Crystal	Space group	System	Functional	Result	observed
triclinic GaAl(H₂S)BrCl₅·H₂O	P1	-	r2SCAN+rVV10	density ρ 2.30 g/cc; cohesion energy 3.34 eV atom⁻¹	-
orthorhombic TiOF (titanium(III) oxyfluoride)	Pmn2₁	-	r2SCAN	density ρ 3.96 g/cc; formation energy with respect to competing phases 34 meV per atom; cohesion energy 6.15 eV atom⁻¹	TiOF (rutile, P42/mnm): density 4.22 g/cm³ (X-ray density, X-ray cell)
Cu4BeP2	Ibam	-	r2SCAN	calculated band gap 0.0 eV	-
hexagonal SrAl₂O(BO₃)₂	P6̄	-	r2SCAN	total (electronic + ionic) dielectric constant 5	-
monoclinic Bi₂Ge₄Se₇	Cm	-	r2SCAN+D4	cell volume per atom 25 Å³/atom	-
Be2GeSiN4	Pc	-	HSE06	formation energy -1.0 eV atom⁻¹	-
K2ZnSnSe4	I-42m	-	r2SCAN	density ρ 4.35 g/cc; cohesion energy 3.07 eV atom⁻¹	-
tetragonal MgAl₆SiSb₈	P4̄2m	-	a learned potential, quasi-harmonic to first order, on a structure that the potential relaxed and DFT didn't	αL (directional avg., 300 K, ML potential) 4.2 10⁻⁶/K; linear thermal expansivity α averaged over 300–1000 K with a machine-learned force field 4.8 10⁻⁶/K; MLIP-predicted mode-averaged Gruneisen parameter at room temperature 0.54; (∂P/∂T)_V at room temperature from a machine-learned interatomic potential 0.70 MPa/K; lattice thermal expansion coefficient (1/a)(da/dT) at room temperature with an ML potential 4.2 10⁻⁶/K; coefficient of thermal expansion in the b direction at room temperature calculated with a machine learning interatomic potential 4.2 10⁻⁶/K	-
BaZn2As2	Pnma	-	HSE06+D3	cell volume per atom 22 Å³/atom	volume 23.19 Å³/atom (diffraction)
rhombohedral Ti₅CS₄	R3̄m	spin-orbit: if heavy	r2SCAN	r2SCAN square-wire resistivity ρ (w = 8 nm, T = 300 K, any SOC correction included) 60.9 μΩ·cm	-
K2F	P-3m1	(01-11) surface	r2SCAN	WF 2.1 eV	-
hexagonal GaRhO₃	P6₃/mmc	temperature: 300	Boltzmann equation in PET-MAD, on a structure that the potential relaxed and DFT didn't	coherence (tunnelling) conductivity normalised to total κL at room temperature (BTE, MLIP force constants) 0.25 %; relative weight of the four-phonon channel in the scattering of phonons that carry heat, from MLIP-based Boltzmann transport at room temperature 4.8 %; phonon mean free path at 50% cumulative lattice thermal conductivity at room temperature (BTE, machine-learning potential) 152.5 nm; lattice thermal conductivity along the a axis at room temperature from the Boltzmann transport equation with a machine learning interatomic potential 65.74 W/m·K; lattice thermal conductivity κb at room temperature from BTE calculations with an ML potential 65.74 W/m·K; lattice contribution to the c-axis thermal conductivity at room temperature from Boltzmann transport theory with a machine learning potential (MLP) 34.02 W/m·K	-